| formula | space group | system | theory | result | experimental value |
|---|---|---|---|---|---|
| Ag3Al6Co | P3m1 | point defect Cd_Al (next to 1 Co), 1 of 18 replaced | PBE | a 4.311 Å; unit-cell parameter c 10.57 Å; mean separation between the doped site and its nearest neighbour (NN) 2.592 Å; relative variation of the volume per atom 1.241 % | - |
| Hg2MgS2Se | I-4m2 | - | PBEsol | a 4.197 Å; unit-cell parameter c 17.42 Å; ρ 6.154 g/cm3; average nearest-neighbor distance 2.523 Å; min. internuclear distance 2.459 Å | - |
| Mo6AlPt | Pm-3 | - | PBEsol | a 4.943 Å | - |
| GeMnP2Se6 | C2 | - | rev-vdW-DF2 | a 6.471 Å; lattice parameter b 11.24 Å; unit-cell parameter c 7.021 Å; ρ 4.518 g/cm3; average nearest-neighbor distance 2.337 Å; conventional unit-cell parameter β 107.3 deg | - |
| Td-Te2W | - | point defect I_Te (site 1 of 4), dopant: I, 12.5% | PBE+D3(BJ) | a 3.485 Å; lattice parameter b 6.263 Å; unit-cell parameter c 13.96 Å; ⟨dNN⟩ (dopant site, 3-fold coordination) 2.850 Å | - |
| Al2AsInN2 | P3m1 | - | PBEsol | a 3.493 Å; unit-cell parameter c 8.941 Å; ρ 4.775 g/cm3; average nearest-neighbor distance 2.061 Å; min. internuclear distance 1.862 Å | - |
| double perovskite Ba2NbO6Sc | - | - | LDA | a 8.146 Å | a = 8.234 Å (X-ray powder diffraction) |
| Na3O4Sb | P2/c | point defect N_O (5-fold site), dopant: N, 12.5% | r2SCAN | a 5.812 Å; lattice parameter b 6.622 Å; unit-cell parameter c 5.448 Å; mean separation between the doped site and its nearest neighbour (NN) 2.022 Å; relative variation of the volume per atom 2.260 % | - |
| O2Si | Pna21 | - | PBEsol | a 5.091 Å; lattice parameter b 7.042 Å; unit-cell parameter c 5.040 Å; ρ 2.209 g/cm3; average nearest-neighbor distance 1.619 Å; min. internuclear distance 1.618 Å | O2Si (hexagonal quartz-like): density 2.65 g/cm³ |
| TiW7 | Cmmm | point defect Ta_W (site 1 of 4), dopant: Ta, 14.3% | r2SCAN | a 3.182 Å; lattice parameter b 4.508 Å; unit-cell parameter c 18.01 Å; ⟨dNN⟩ (dopant site, 8-fold coordination) 2.783 Å; relative variation of the volume per atom 1.425 % | - |
| MnS2 | Pa-3 | - | PBE | a 5.519 Å | - |
| CuAl2-type RhZr2 | - | - | r2SCAN | a 6.493 Å; unit-cell parameter c 5.652 Å; ρ 7.955 g/cm3; average nearest-neighbor distance 2.802 Å; min. internuclear distance 2.802 Å | a = 6.496, c = 5.605 Å |
| YSc2InN4 | I-4m2 | Pb substituting for Sc (site 2 of 2), 1 in 8 | PBE | a 4.715 Å; unit-cell parameter c 9.345 Å; relative variation of the volume per atom 2.350 % | - |
| GeSi3TaW | Amm2 | - | PBEsol | a 4.611 Å; lattice parameter b 4.612 Å; unit-cell parameter c 8.061 Å; ρ 10.11 g/cm3; average nearest-neighbor distance 2.651 Å; min. internuclear distance 2.642 Å | - |
| Cu2GaAlSe4 | I-4 | As substituting for Se, 1 in 16 | LDA | a 5.487 Å; unit-cell parameter c 11.01 Å; ⟨dNN⟩ (dopant site, 4-fold coordination) 2.341 Å; relative variation of the volume per atom -0.001 % | - |
| In | R-3m | - | PBE | a 3.353 Å; unit-cell parameter c 25.53 Å; ρ 6.904 g/cm3; average nearest-neighbor distance 3.353 Å; min. internuclear distance 3.353 Å | In (face-centred tetragonal, I4/mmm): density 7.31 g/cm³ (293 K) |
| As4FeNi | R-3m | point defect Co_Fe, 1 of 4 replaced | PBEsol | a 4.076 Å; unit-cell parameter c 19.57 Å; ⟨dNN⟩ (dopant site, 8-fold coordination) 2.471 Å; relative variation of the volume per atom 0.205 % | - |
| Ge2Ni6P | P-62m | - | PBEsol | a 6.113 Å; unit-cell parameter c 3.153 Å; ρ 8.599 g/cm3; average nearest-neighbor distance 2.280 Å; min. internuclear distance 2.208 Å | - |
| tetragonal Si2W | I4/mmm | point defect Mo_W, -3.6% biaxial strain in the (001) plane, 1/9 doping | PBEsol | a 3.089 Å; unit-cell parameter c 7.954 Å; ⟨dNN⟩ (dopant site, 10-fold coordination) 2.571 Å; relative variation of the volume per atom -0.027 % | - |
| CdMgTe2 | P3m1 | Br substituting for Te (next to 1 Cd and 3 Mg), 1 in 18 | PBE | a 4.667 Å; unit-cell parameter c 7.596 Å; ⟨dNN⟩ (dopant site, 4-fold coordination) 3.071 Å; relative variation of the volume per atom 1.035 % | - |
| As2BaGa2 | P21/c | - | PBEsol | a 7.449 Å; lattice parameter b 9.872 Å; unit-cell parameter c 7.638 Å; ρ 5.594 g/cm3; average nearest-neighbor distance 2.663 Å; conventional unit-cell parameter β 115.6 deg | a = 7.495 Å (single crystal, single-crystal X-ray diffraction, on the paper's own axes); As2BaGa2 (phase not stated): density 5.53 g/cm³ (200 K, calculated from X-ray cell) |
| Cu2SeTe | Pmm2 | - | r²SCAN+D3(BJ) | a 3.167 Å; lattice parameter b 3.925 Å; unit-cell parameter c 6.544 Å | - |
| α-OSn | - | - | PBE+D3(BJ) | a 3.838 Å; unit-cell parameter c 4.748 Å | a = 3.802, c = 4.836 Å (litharge type (B10), 299 K) |
| orthorhombic BaBr2 | Pnma | I substituting for Br (3-fold site), 1 in 16 | r2SCAN | a 8.379 Å; lattice parameter b 5.005 Å; unit-cell parameter c 9.997 Å; ⟨dNN⟩ (dopant site, 3-fold coordination) 3.558 Å; relative variation of the volume per atom 1.309 % | - |
| CaClH | P63/mmc | point defect S_Cl, 1 of 8 replaced | PBE | a 3.880 Å; unit-cell parameter c 7.970 Å; ⟨dNN⟩ (dopant site, 12-fold coordination) 2.964 Å; relative variation of the volume per atom -0.826 % | - |
| rock-salt SrTe | - | - | PBEsol | a 6.606 Å; ρ 4.959 g/cm3; average nearest-neighbor distance 3.303 Å; avg. distance from Sr to its 6 NNs 3.303 Å | a = 6.66 Å (NaCl type, 298 K), density 4.83 g/cm³ (rock-salt) |
| N2TiZr | P4/mmm | - | PBE | a 3.148 Å; unit-cell parameter c 4.440 Å | - |
| AgCd | Pm-3m | - | r2SCAN | a 3.347 Å | a = 3.33 Å (β', B2, phase below 210 °C) |
| NbS2Se2W | P3m1 | point defect P_S (next to 3 Nb), 1 of 8 replaced | PBE+D3(BJ) | a 3.291 Å; unit-cell parameter c 12.33 Å; ⟨dNN⟩ (dopant site, 3-fold coordination) 2.426 Å; relative variation of the volume per atom 0.075 % | - |
| MnSe | R-3m | Ga substituting for Mn, 1 in 14 | PBE | a 3.819 Å; unit-cell parameter c 9.381 Å; ⟨dNN⟩ (dopant site, 6-fold coordination) 2.757 Å; relative variation of the volume per atom 0.496 % | - |
| face-centered cubic Ru | - | point defect Ni_Ru, 1 of 27 replaced | PBEsol | a 3.760 Å; ⟨dNN⟩ (dopant site, 12-fold coordination) 2.664 Å; relative variation of the volume per atom -0.679 % | - |
| GeSi7 | P-43m | point defect Ga_Ge, 1 of 4 replaced | r2SCAN | a 5.466 Å; ⟨dNN⟩ (dopant site, 4-fold coordination) 2.385 Å; relative variation of the volume per atom 0.070 % | - |